- Cs₂F₆InRb (Fm3̄m, No. 225), ε_[111] = -4.5%, uniaxial: GGA-PBEsol CBM effective mass 0.50 m_e
- GeO (P4/nmm, No. 129): revTPSS calculated electronic band gap 0.85 eV
- O₆SnSr₂Ti (P4/mmm, No. 123): GGA-PBE ΔHf -2.66 eV atom⁻¹
- Fe₄N (Pm3̄m, No. 221): GGA-PBEsol (remark: doubtful) magnetic moment per atom 1.58 Bohr magnetons per atom [experimental value: saturation moment per atom = 1.772 μB (powder, magnetization)]